Simulation summary

When Ge (Fd-3m) is measured, the shear modulus is 54.5 GPa (isotropic aggregate from single-crystal elastic data), the Young's modulus is 131.1 GPa (298 K), the Poisson's ratio is 0.207 (isotropic average of measured elastic constants), the C11 is 129.2 GPa (diamond, single crystal) and the C12 is 47.9 GPa (single crystal, 293 K, ultrasonic).
Q: What does revTPSS give for Ge?
A: The rigidity modulus μ of the isotropic aggregate is 49.0 GPa, the effective isotropic Young modulus Y is 118 GPa, the isotropic Poisson's ratio is 0.208, the C11 is 115 GPa, the C12 is 43.8 GPa and the C13 is 43.8 GPa.

Q: What does revTPSS give for chalcopyrite CuGaSe2?
A: The rigidity modulus μ of the isotropic aggregate is 28.0 GPa, the effective isotropic Young modulus Y is 73.8 GPa, the isotropic Poisson's ratio is 0.316, the C11 is 90.0 GPa, the C12 is 55.2 GPa and the C13 is 55.4 GPa.